DFT results

[r2SCAN+rVV10] rhombohedral ordered ZnPSe1.5S1.5 in R-3: net magnetic moment μ = 0.00 Bohr magnetons per atom
[HSE06 hybrid DFT] trigonal potassium gold arsenide K3Au3As2 in P-3m1: calculated smallest direct gap = 2.35 eV
[r2SCAN meta-GGA] orthorhombic potassium lead zirconium fluoride KPbZrF7 in Cmcm: calculated smallest direct gap = 5.53 eV
[r2SCAN meta-GGA] hexagonal hafnium osmium phosphide HfOsP in P-62m: net magnetic moment μ = 0.00 Bohr magnetons per atom
[DFT (PBE)] cubic Ce-Pa compound CePa3 (110) surface in Pm-3m: electron work function = 3.26 eV
[HSE06 hybrid DFT] NaLiMgSe2 in P3m1: calculated smallest direct gap = 3.10 eV, calculated density = 3.14 g/cm³, formation energy ΔEcp relative to the most competing phases = -20 meV per atom
[r2SCAN meta-GGA] monoclinic Ga1 H1 O2 in P21/c: formation energy from the elements = -1.69 eV/atom; vs measured: Ga1 H1 O2 (Pnma): formation enthalpy -705.1 kJ/mol, or -1.827 eV/atom (powder, from solubility measurements and heat-capacity entropy)
[PBEsol] HfO2: monoclinic HfO2 with 1 N, 1 Si and 1 H added, and 1 O removed, in charge state +2, structure eef6aa: net change in energy since the start = 1.04 eV
[r2SCAN meta-GGA] CsCl-type LaIn (111) surface: E_surf = 0.91 J/m²
[HSE06 hybrid DFT] NaGaCl2 in Cmcm: calculated bandgap = 1.93 eV
[r2SCAN+rVV10] hexagonal ytterbium silicide Yb3Si5 (21-31) surface in P-62m: E_surf = 1.31 J/m²
[r2SCAN meta-GGA] 3R-AgScO2, neutral vacant Ag site, Ag-rich limit: defect formation enthalpy ΔHf = 1.77 eV
[r2SCAN meta-GGA] cubic actinium rhodium silicide AcRhSi (110) surface in P213: electron work function = 2.60 eV
[r2SCAN meta-GGA] orthorhombic As2 O7 Zr1 in P212121: calculated density = 3.53 g/cm³, formation energy ΔEcp relative to the most competing phases = 30 meV per atom, E_coh = 5.15 eV/atom
[r2SCAN meta-GGA] tetragonal cesium cadmium chloride Cs3Cd2Cl7 in I4/mmm: formation energy from the elements = -1.88 eV/atom
[DFT (PBE)] tetragonal strontium gold germanide SrAu3Ge (100) surface in P4/nmm: E_surf = 0.55 J/m²